Calculated properties

| Crystal | Space group | System | Functional | Result | measured |
|---|---|---|---|---|---|
| ThCu$_{2}$As$_{2}$ | P$\bar{3}$m1 | - | HSE06 hybrid DFT | theoretical E$_{g}$^dir 0.968 eV | - |
| InGaN$_{2}$ | P3m1 | - | HSE06@PBE | theoretical E$_{g}$^dir 1.232 eV | In0.5Ga0.5N (alloy, wurtzite, P63mc): band gap 1.75 eV (film, 295 K, optical absorption) |
| In3Al5As3Sb5 | R3m | on the lattice of Ga3Al5As3Sb5 | r2SCAN meta-GGA | theoretical E$_{g}$^dir 0.327 eV | - |
| Zn$_{3}$Al$_{2}$S$_{5}$Se | R3 | (0001) in-plane biaxial strain of +1% | HSE06 hybrid DFT | theoretical E$_{g}$^dir 3.372 eV; median energy of optical excitations 7.643 eV; strain energy 1.117 meV atom⁻¹; average in-plane stress (tensile positive) 0.963 GPa | - |